Computed values

compound & space group & case & functional & result & measured \\
\hline
BCuS$_2$ & No. 122 & +2.25% biaxial strain in the (100) plane & HISS & calculated band-gap energy 3.41 eV & unstrained BCuS2 (I-42d): band gap 3.61 eV (powder, UV-Vis diffuse reflectance) \\
CuInY & No. 194 & - & DFT-r2SCAN & B$_0$ 77 GPa & - \\
Al$_3$Ga$_2$RuSc$_3$ & No. 189 & - & DFT-PBEsol & density of states within about 0.2 eV of the Fermi energy 0.538 states/eV per atom; Hill-averaged shear modulus G$_H$ 67.84 GPa; polycrystalline Young's modulus (Hill) 167.7 GPa; elastic stiffness c11 180.6 GPa; elastic stiffness c12 58.45 GPa; elastic stiffness c13 73.90 GPa & - \\
AgIrS$_2$ & No. 160 & - & PET-OMat-S (machine-learned potential) & cell volume per atom 18.0 Å³ per atom & - \\